Calculated properties

Ba2YGaTe5 [Cmc21] by HSE06 with spin-orbit coupling → single-axis share of the spin texture at the conduction band minimum in HSE06 93 %, HSE06 spin splitting at the conduction band minimum 15 meV, energy gap Eg from the HSE06 hybrid functional with spin–orbit interaction 0.82 eV, uniaxial share of the spin texture around the valence band maximum, calculated with HSE06 51 %, HSE06 spin-splitting energy ΔE at the VBM 2 meV, linear spin-splitting coefficient at the valence band maximum (HSE06) 0.1421 eV Å; vs experiment: band gap 1.08 eV (powder, diffuse reflectance)